Computed values

With GGA-PBE, we obtain for the (001) surface plane of wolframite-type scandium tantalate (5.2 Å thick) an ionization potential of 6.83 eV. Calculations on the (0001) surface plane of ordered Si<sub>0.5</sub>Sn<sub>0.5</sub> [P6<sub>3</sub>/mmc, no. 194] (film thickness: 20.7 Å, termination: H) with GGA-PBE yield an ionization potential of 4.50 eV. Calculations on the (110) surface plane of B1 barium sulfide (11.4 Å thick) with r²SCAN yield an ionization potential of 3.86 eV. In the lab, BaS (cubic, Fm-3m) shows an ionisation energy of 4.9 eV (298 K, photoelectric threshold). With PBE+D3(BJ), we obtain for a sheet of In2SeS [P3m1] (2 layers) (remark: doubtful) an ionization potential of 6.02 eV. With PBE+D3(BJ), we obtain for an atomically thin sheet of WSSe [R3m, no. 160] (number of layers: 1) (remark: doubtful) an ionization potential of 5.73 eV. With PBE+D3(BJ), we obtain for a sheet of W4S5Se3 [Cm] (1 layer) (remark: doubtful) an ionization potential of 5.15 eV. Calculations on an atomically thin sheet of BiSbS<sub>3</sub> with r²SCAN yield an ionization potential of 6.11 eV. With GGA-PBEsol, we obtain for the (100) surface plane of ordered Hf<sub>0.5</sub>Zr<sub>0.5</sub>O<sub>2</sub> [P2<sub>1</sub>, no. 4] (15.1 Å thick) an ionization potential of 7.09 eV. Calculations on an atomically thin sheet of Ga<sub>2</sub>AlIn<sub>3</sub>S<sub>3</sub>Se<sub>3</sub> [Cm, no. 8] (number of layers: 2) with PBEsol+D3 (remark: doubtful) yield an ionization potential of 5.03 eV. Calculations on the (001) surface plane of rutile tin dioxide [P4<sub>2</sub>/mnm, no. 136] (4.8 Å thick) with GGA-PBEsol yield an ionization potential of 6.25 eV. Experimentally, SnO2 (rutile, P42/mnm) has an ionisation energy of 8.5 eV. With r²SCAN+rVV10, we obtain for the (100) surface of ZrS2 [Pca21] (12.8 Å film) an ionization potential of 4.46 eV. In the lab, ZrS2 (P-3m1) shows an ionisation energy of 6.9 eV (single crystal, (001) face, photoemission threshold). With GGA-PBE, we obtain for the (11-20) surface plane of Ga<sub>2</sub>NAs [R3m, no. 160] (3.6 Å thick) an ionization potential of 4.38 eV. With PBE0@PBE, we obtain for the (11-20) surface plane of Cd<sub>2</sub>CaP<sub>2</sub> [P-3m1, no. 164] (4.3 Å thick) an ionization potential of 5.39 eV. Calculations on an atomically thin sheet of CdCl2-type nickel chloride (number of layers: 2) with LDA yield an ionization potential of 6.55 eV. With GGA-PBEsol, we obtain for the (111) surface of diamond-cubic Ge [Fd-3m] (13.1 Å film, hydrogen-capped) an ionization potential of 4.40 eV. Calculations on a (010)-oriented film of SiCO<sub>4</sub> (thickness: approx. 8 Å, indexing: ordered cell, substitution: Te for outermost O) with rVV10 yield an ionization potential of 5.35 eV. Calculations on the (001) surface plane of Pb<sub>3</sub>SSe<sub>2</sub> [Immm, no. 71] (13.0 Å thick) with r²SCAN yield an ionization potential of 4.89 eV. With HSE06+D3(BJ), we obtain for the (11-20) surface plane of ordered AlP<sub>0.75</sub>As<sub>0.25</sub> [R3m, no. 160] (5.9 Å thick) an ionization potential of 5.97 eV. With HSE06@PBE, we obtain for the (010) surface plane of sinoite (disilicon dinitride oxide) (8.3 Å thick) an ionization potential of 7.49 eV. Calculations on the (010) surface plane of NiFeB<sub>2</sub> [P2<sub>1</sub>/m, no. 11] (7.5 Å thick) with LDA (remark: doubtful) yield an ionization potential of 5.49 eV. With LDA, we obtain for an atomically thin sheet of As<sub>2</sub>Te<sub>3</sub> (arsenic telluride) [C2/m, no. 12] (number of layers: 4) an ionization potential of 4.96 eV. With r²SCAN, we obtain for the (010) surface plane of ordered Sc<sub>0.5</sub>Al<sub>0.5</sub>N [Cm, no. 8] (5.1 Å thick) an ionization potential of 4.50 eV. With rev-vdW-DF2, we obtain for an atomically thin sheet of 3R-gallium selenide (number of layers: 3) (remark: doubtful) an ionization potential of 5.50 eV. Measurements on GaSe (phase not stated) find an ionisation energy of 5.4 eV. With GGA-PBE, we obtain for the (110) surface plane of zinc-blende indium phosphide (6.3 Å thick) an ionization potential of 5.22 eV. In the lab, the (110) surface of InP (F-43m) shows an ionisation energy of 5.69 eV ((110) face, photothreshold). With LDA, we obtain for an atomically thin sheet of orthorhombic tin monosulfide [Pnma, no. 62] (number of layers: 1) an ionization potential of 4.81 eV. Experiment gives SnS (Pnma) an ionisation energy of 4.71 eV (single crystal, 300 K, XPS). Calculations on the (10-10) surface plane of 2H delafossite AlAuO<sub>2</sub> (12.7 Å thick) with HSE06@PBE yield an ionization potential of 5.38 eV. Calculations on a sheet of V2ClF2Br3 with WC (remark: doubtful) yield an ionization potential of 5.74 eV. Calculations on an atomically thin sheet of GeSb<sub>2</sub>Te<sub>4</sub> (GST124) with LDA (remark: doubtful) yield an ionization potential of 5.36 eV. Calculations on the (010) surface plane of Al<sub>3</sub>PAsSb [Cm, no. 8] (6.1 Å thick) with r²SCAN yield an ionization potential of 5.51 eV. With revPBE+D3(BJ), we obtain for the (010) surface plane of PbGeO<sub>4</sub> [Cmmm, no. 65] (10.3 Å thick) an ionization potential of 7.00 eV. With GGA-PBEsol, we obtain for the (11-20) surface of Ga2NP [P3m1] (3.6 Å film) an ionization potential of 5.42 eV. With HSE06@PBE, we obtain for the (010) surface plane of SiO<sub>2</sub> (silica) [Cc, no. 9] (13.1 Å thick) an ionization potential of 7.71 eV. When SiO2 (amorphous) is measured, the ionisation energy is 9.4 eV.